Calculated properties

Experimentally, TaSi2 (P6422) has a band gap of 0 eV (a metal, no gap). DFT-PBEsol predicts that tantalum disilicide (TaSi$_{2}$) [Fddd] has a calculated band gap of 0.00 eV.

When Si0.5Ge0.5 (alloy, amorphous) is measured, the optical gap is 1.45 eV (film, hydrogenated a-Si,Ge:H, about 50 at.% Ge, glow discharge, Tauc plot). GW (G0W0@PBE) predicts that SiGe [R3m] has a calculated band gap of 0.90 eV.

DFT (LDA) gives HfTa$_{2}$NbN$_{4}$ [P$\bar{6}$m2] (P-6m2 order with 20% unlike pairs) an electronic DOS in a window of about ±0.4 eV centered on the Fermi energy of 0.248 states/eV per atom.

GW (G0W0@PBE) gives Y3C2Br [P-3m1] (+1.5% biaxial strain in the (0001) plane) a calculated band gap of 0.42 eV.

In the lab, Ag (Fm-3m) shows a volume of 17.05 Å³/atom (293 K, diffraction). DFT-PBEsol predicts that elemental silver (Ag) [Fm$\bar{3}$m] has an average volume per atom of 16.9 Å³/atom.

In experiments on WMoS2Se2 (alloy, P63/mmc), the optical gap is 1.74 eV (nanostructure, UV-Vis absorbance). HSE06@PBE predicts that WMoS2Se2 [P3m1] (-1.2% biaxial strain in the (0001) plane) has a calculated band gap of 1.13 eV.

When unstrained SiC (R3m) is measured, the volume is 10.35 Å³/atom (diffraction). DFT-PBE predicts that SiC [R-3m] (+0.8% uniaxial strain along [11-20]) has an average volume per atom of 11.2 Å³/atom.

MACE-MPA-0 (machine-learned potential) gives Ga$_{3}$Al$_{3}$N$_{2}$As$_{4}$ [P3m1] an average volume per atom of 18.9 Å³/atom.

DFT-PBEsol predicts that Fe7CoNi6 [P4/mmm] (+2.4% uniaxial strain along [001]) has an electronic DOS in a window of about ±0.4 eV centered on the Fermi energy of 0.969 states/eV per atom, a spin polarization ratio near the Fermi energy of -19.55 %, a highest spin moment of any atom of 2.488 μ_B, a strain energy of 3.335 meV atom⁻¹ and a uniaxial tensile stress (negative in compression) of 4.530 GPa.

PET-OMAD-S (machine-learned potential) predicts that Na4MgCu [I422] has an enthalpy of formation of 0.17 eV atom⁻¹.

DFT-r2SCAN gives YBiAl$_{2}$O$_{6}$ [P$\bar{3}$m1] an average volume per atom of 12.3 Å³/atom.

Experimentally, unstrained Bi4Se3 (R-3m) has a volume of 30.08 Å³/atom (diffraction). optB88-vdW gives laitakarite (Bi$_{4}$Se$_{3}$) [R$\bar{3}$m] (+1.6% biaxial strain in the (0001) plane) an average volume per atom of 32.5 Å³/atom.

DFT-PBE gives TaNbC [P3m1] (+1.5% biaxial strain in the (11-20) plane) (remark: doubtful) an average v$_{F}$ of 2.795 10⁵ m/s.

DFT-r2SCAN predicts that Ni₂PdIrSi₂Ge₂ [Pm, No. 6] has a calculated band gap of 0.00 eV.

Measurements on Ni3Fe (Pm-3m) find a volume of 11.14 Å³/atom (diffraction). SevenNet-l3i5 (machine-learned potential) gives Ni$_{3}$Fe [Fm$\bar{3}$m] an average volume per atom of 11.1 Å³/atom.

DFT-PBEsol predicts that InGaAlP$_{3}$ [Cm] (remark: doubtful) has an average electron effective mass of 0.35 m₀.